Computed values

| Crystal | Space group | System | experiment | Functional | Enthalpy of formation [eV/atom] |
|---|---|---|---|---|---|
| HgIn9Na7Se18 | P312 | - | - | r2SCAN+rVV10 | -0.91 |
| FeLiO4Si | R3 | - | - | r2SCAN+U | -2.46 |
| AlN3Ti2 | P4/nmm | - | - | DFT (r2SCAN) | -1.73 |
| CrMgO4 | P6_3mc | - | CrMgO4 (phase not stated): formation enthalpy = -318.3 kcal/mol | DFT (r2SCAN) | -2.22 |
| HNa2NdO4Si | I4/mcm | - | - | DFT (r2SCAN) | -2.48 |
| Mg7Y | P-43m | - | - | DFT (r2SCAN) | 0.00 |
| AcF3 | P6_3/mmc | - | - | DFT (r2SCAN) | -4.58 |
| MgN4Re2 | Pnnm | - | - | r2SCAN+rVV10 | -0.59 |
| BeN2Zr | Cm | - | - | DFT (r2SCAN) | -1.39 |
| Mo2N3 | P6_3/mmc | - | - | r2SCAN+rVV10 | -0.50 |
| NaBaSnTaO6 | F-43m | - | - | hybrid DFT (HSE06) | -2.48 |
| Li2O4W | I-4 | - | Li2O4W (hexagonal, R-3): formation enthalpy = -1603.7 kJ/mol (298 K) | DFT (r2SCAN) | -2.37 |
| La2OsSe | R-3m | - | - | DFT (r2SCAN) | -0.98 |
| BaCe2O4 | Pnma | - | - | DFT (r2SCAN) | -3.43 |
| Ga2GeO5 | P-6 | - | - | DFT (r2SCAN) | -1.92 |
| O41Te20 | P1 | - | - | B3LYP | -0.90 |
| BaPbBiSbO6 | R3 | - | - | DFT (r2SCAN) | -1.80 |
| Cr2GaO6Rh | R3 | - | - | hybrid DFT (HSE06) | -1.87 |
| 4H-AsGa | - | - | AsGa (zincblende, F-43m): formation enthalpy = -74 kJ/mol, or -0.383 eV/atom | DFT (r2SCAN) | -0.45 |
| LT-CoLiO2 | - | - | CoLiO2 (R-3m): formation enthalpy = -679.6 kJ/mol (powder, 300 K) | DFT (r2SCAN) | -1.75 |
| Al16Cu15S32 | P-4 | spin-restricted | - | DFT (r2SCAN) | -0.97 |
| YHf2Zr10C8O8 | C2/m | - | - | DFT (r2SCAN) | -2.10 |
| O4SeSiY2 | Pbcm | - | - | hybrid DFT (HSE06) | -3.17 |
| O3PRb | Cmcm | - | O3PRb (P21/c): formation enthalpy = -1237 kJ/mol (298.15 K, National Bureau of Standards evaluation of decomposition pressures) | r2SCAN+rVV10 | -2.41 |
| Cd4O9P2 | P2_1/c | - | - | DFT (r2SCAN) | -1.91 |
| Ba3BiLi3Lu2O9 | C222_1 | - | - | DFT (r2SCAN) | -2.70 |
| In9Se8 | P63/mmc | no spin | - | r2SCAN+rVV10 | -0.54 |
| CuMg12MoTe16Zn2 | I-42m | - | - | r2SCAN+rVV10 | -0.76 |
| HfPd5Tl2 | I4/mmm | - | - | DFT (r2SCAN) | -0.43 |
| B3Os2 | P-6m2 | - | - | DFT (r2SCAN) | -0.26 |
| F3K3NbO3Tl | I4mm | - | - | r2SCAN+rVV10 | -2.69 |
| Ba2Sr2GeTe2 | I-4 | - | - | r2SCAN+rVV10 | -1.43 |